Computed values

B3LYP gives chalcopyrite CuGaS2 (I-42d) (remark: without LO-TO splitting) a top zone-centre optical mode of 345 cm^-1. Experiment gives it a highest zone-centre phonon of 372 cm⁻¹ (chalcopyrite, Raman spectroscopy). r2SCAN+U+rVV10 gives triclinic Mn3Fe4V6O24 (P-1) (remark: without LO-TO splitting) a top zone-centre optical mode of 966 cm^-1. DFT-r2SCAN gives monoclinic Cu2MoO5 (C2/m) (remark: without LO-TO splitting) a top zone-centre optical mode of 933 cm^-1. r2SCAN+U predicts that monoclinic Pb2V3O9 (Cc) (remark: without LO-TO splitting) has a top zone-centre optical mode of 965 cm^-1. r2SCANh gives YAB (YAl3(BO3)4) (R32) (remark: without LO-TO splitting) a top zone-centre optical mode of 1367 cm^-1. In experiments on it, the highest zone-centre phonon is 1353 cm⁻¹ (powder, IR absorption in KBr). r2SCANh gives rhombohedral Sr6ScGa(BO3)6 (R-3) (remark: without LO-TO splitting) a top zone-centre optical mode of 1341 cm^-1. r2SCAN+U predicts that tetragonal Y2Cr2O7 (I4_1/a) (remark: without LO-TO splitting) has a top zone-centre optical mode of 710 cm^-1. r2SCANh gives orthorhombic ordered Mg0.25Cd0.75Te (Amm2) (remark: without LO-TO splitting) a top zone-centre optical mode of 250 cm^-1. DFT-r2SCAN gives chalcopyrite-type ZnGeP2 (remark: without LO-TO splitting) a top zone-centre optical mode of 393 cm^-1. When ZnGeP2 (I-42d) is measured, the highest zone-centre phonon is 399 cm⁻¹ (optical phonon spectroscopy). r2SCAN+U gives triclinic Cs2Fe2ZrMo6O24 (P-1) (remark: without LO-TO splitting) a top zone-centre optical mode of 982 cm^-1. r2SCANh gives HfSiO4 (I41/amd) (remark: without LO-TO splitting) a top zone-centre optical mode of 1038 cm^-1. As measured, it has a highest zone-centre phonon of 1018 cm⁻¹ (Raman spectroscopy). DFT-r2SCAN predicts that MgZn2N2 (P-3m1) (remark: without LO-TO splitting) has a top zone-centre optical mode of 449 cm^-1. DFT-r2SCAN gives monoclinic SrIrO4 (C2/c) (remark: without LO-TO splitting) a top zone-centre optical mode of 779 cm^-1. DFT-HSE06 gives orthorhombic ordered Ba0.5Sr0.5Y2O4 (Pmc2_1) (remark: without LO-TO splitting) a top zone-centre optical mode of 621 cm^-1. DFT-r2SCAN gives defect chalcopyrite HgIn2Te4 (remark: without LO-TO splitting) a top zone-centre optical mode of 173 cm^-1. r2SCANh predicts that RbNb3O6(TeO3)2 (Pbcm) (remark: without LO-TO splitting) has a top zone-centre optical mode of 921 cm^-1.